First-principles data

PBE+D3(BJ) gives Cd2Ti2P3Cl3 [C2/m] a V/N of 20.4 Å³ per atom. CHGNet 0.3.0 (machine-learned potential) gives BaCd2Sb2 [P-3m1] a C44 of 0.50 GPa, a νH of 0.479, a speed of sound (longitudinal, polycrystalline) of 1.646 km/s, an aggregate shear-wave velocity VS of 0.330 km/s and a ΘD (elastic) of 34.72 K. rev-vdW-DF2 predicts that ScB5P6 [Amm2] has a density of states within about 0.4 eV of the Fermi energy of 0.210 states/eV per atom. RPBE predicts that Sn2GeSiO8 [C2] (+1.5% uniaxial strain along [100]) has a V/N of 17.3 Å³ per atom. MACE-MPA-0 (machine-learned potential) predicts that monoclinic RhBi2 has a V/N of 25.4 Å³ per atom. Measurements on RhBi2 (P21/c) find a volume of 24.14 Å³/atom (diffraction). PBEsol predicts that Mg2PbSiP4 [I-4] (at 10 GPa) has a unit cell dimension a of 5.680 angstrom, a cell length c of 10.22 angstrom, a ρ of 4.106 g/cm^3, a mean NN distance of 2.283 angstrom and a ⟨d⟩ from the Pb site to its 4 NNs of 2.510 angstrom. PBEsol gives SrY2CoO5 [Immm] (+1.2% biaxial strain in the (001) plane) a V/N of 13.0 Å³ per atom. PET-OMat-S (machine-learned potential) predicts that AgScSTe [P1] has an incompressibility of 39 GPa. PET-MAD-S 1.6+D3(BJ) (machine-learned potential) predicts that gamma-Si3N4 [Fd-3m] has an incompressibility of 297 GPa. In experiments on it, the bulk modulus is 308 GPa (cubic spinel (gamma), powder, quoted from earlier experiment). PET-OMAD-S (machine-learned potential) predicts that Hf2Si2PCl [P4mm] has a G_VRH of 82.09 GPa, an E_Hill of 202.4 GPa, a C11 of 213.4 GPa, a C12 of 90.97 GPa, a C13 of 78.12 GPa and a C33 of 214.4 GPa. r2SCAN predicts that NaO [P42/mmc] has a V/N of 16.0 Å³ per atom. Experimentally, NaO (P-62m) has a volume of 12.40 Å³/atom (diffraction). MACE-MPA-0 (machine-learned potential) gives Mg2HgZnO4 [P4mm] (P4mm order with 29% unlike pairs) a V/N of 11.8 Å³ per atom.